According to PBE, Cu [Fm-3m] (-0.8% biaxial strain in the (001) plane) has a density of states within about 0.2 eV of the Fermi energy of 0.304 states/eV per atom, an average band velocity magnitude at EF of 10.89 10⁵ m/s, an energy relative to the unstrained structure of 0.837 meV per atom and a mean in-plane stress σ∥ (positive = tensile) of -1.169 GPa.
According to EAM (force field), hcp Ag [P63/mmc] (-3.6% biaxial strain in the (0001) plane) has a softest optical mode frequency at q = 0 (negative if unstable) of 71.26 cm⁻¹.
According to PET-OMat-S (machine-learned potential), ordered In0.375Ga0.5Al0.125N [Pm] has an average volume per atom of 13 Å3/atom.
At the rigid-ion Morse (force field) level, the barium titanium oxide Ba3TiO5 [I4/mcm] shows an average volume per atom of 18 Å3/atom.
According to r2SCAN, gray antimony (Sb) has an average volume per atom of 31 Å3/atom. In experiments on it, the volume is 29.99 Å³/atom (78 K, diffraction).
At the rigid-ion Morse (force field) level, eskolaite (Cr2O3) shows an average volume per atom of 10 Å3/atom. As measured, it has a volume of 9.65 Å³/atom (diffraction).
According to PBE, the iron nitride Fe4N [Pm-3m] (+0.5% uniaxial strain along [001]) (remark: doubtful) has an average volume per atom of 11 Å3/atom. Experiment gives unstrained Fe4N (P-43m) a volume of 10.89 Å³/atom (diffraction).
According to PBEsol, alpha-LiAlO2 has a softest optical mode frequency at q = 0 (negative if unstable) of 256.4 cm⁻¹.
At the PBEsol level, ordered Hf0.75Zr0.25O2 [Amm2] (+1% uniaxial strain along [001]) shows an energy relative to the unstrained structure of 0.904 meV per atom and a uniaxial stress σ (positive in tension) of 3.018 GPa.
According to PBEsol, the tantalum nickel silicide TaNiSi [F-43m] has a density of states within about 0.2 eV of the Fermi energy of 0.748 states/eV per atom and an average band velocity magnitude at EF of 3.719 10⁵ m/s.
According to LDA, the molybdenum tin sulfide Mo3SnS8 [Imm2] (+2.25% biaxial strain in the (010) plane) has a density of states within about 0.4 eV of the Fermi energy of 0.236 states/eV per atom.
At the PBEsol level, the titanium niobium silicide TiNbSi2 [Cmmm] (-1.2% biaxial strain in the (001) plane) shows a maximum first-shell bond length around silicon of 2.953 Å and a lattice strain perpendicular to the (001) planes of 1.221 %.
At the PBEsol level, Ba2ZrTiO6 [P4/mmm] (+1.5% uniaxial strain along [110]) shows a calculated energy band gap of 1.8 eV. As measured, unstrained Ba2ZrTiO6 (alloy, Pm-3m) has a band gap of 3.3 eV (diffuse reflectance).
At the Tersoff (force field) level, GeSi3 [P21/m] shows an average volume per atom of 21 Å3/atom.
According to PBEsol, L1₁-ordered PtCu (at 6 GPa) has an a of 2.675 Å, a unit-cell edge length c of 12.65 Å, a density ρ of 16.43 g/cm^3, an average nearest-neighbour interatomic distance of 2.614 Å, a shortest Pt nearest-neighbour distance of 2.614 Å and a maximum first-shell bond length around platinum of 2.675 Å. In the lab, PtCu (hongshiite, R-3m) at ambient pressure shows a density of 15.63 g/cm³. In the lab, PtCu (L1_1 (rhombohedral, ordered), R-3m) at ambient pressure shows a = 2.7, c = 12.9 Å.
At the r2SCAN level, Hf3N2O3 [Cmc21] shows an average volume per atom of 14 Å3/atom.
At the HSE06 level, a free-standing 2D crystal of ordered GeS0.5Se0.5 (on the lattice of Sn2SSe) shows a calculated minimum direct energy gap of 1.913 eV.
According to PET-OMat-S (machine-learned potential), B20 CoSi (-2% uniaxial strain along [001]) has an average volume per atom of 11 Å3/atom.
According to r2SCAN+D3(BJ), InGaSe2 [R3m] (remark: without LO-TO splitting) has a highest phonon wavenumber at q = 0 (without LO–TO splitting) of 269 cm⁻¹.
At the MACE-MPA-0 (machine-learned potential) level, Ir2AlSi2 [P-3m1] shows a second-order elastic constant C44 of 78.25 GPa, a Poisson's ratio (Voigt–Reuss–Hill average) of 0.343, a polycrystalline longitudinal elastic wave velocity vl of 5.437 km s⁻¹, a polycrystalline shear wave velocity of 2.657 km s⁻¹ and a Debye temperature derived from elastic moduli of 359.5 K.
According to rev-vdW-DF2, In3PAs2 [C2221] has a relative energy E_rel (reference: I-4m2 ordering) of -1.900 meV per atom.
According to PET-OMat-S (machine-learned potential), Mn3FePt12 intermetallic [P4/mmm] has a ΔHf of -0.3 eV/atom.
At the PBEsol level, ordered BaHf0.5Zr0.5P2 [P4mm] (+1% biaxial strain in the (001) plane) shows an a of 4.910 Å, a unit-cell edge length c of 9.272 Å, a density ρ of 4.964 g/cm^3, an average nearest-neighbour interatomic distance of 2.623 Å, a shortest Zr nearest-neighbour distance of 2.401 Å and a maximum first-shell bond length around zirconium of 2.579 Å.
At the PBEsol level, Sr3SbCl3 [Pm-3m] shows a ΔHf of -2.0 eV/atom.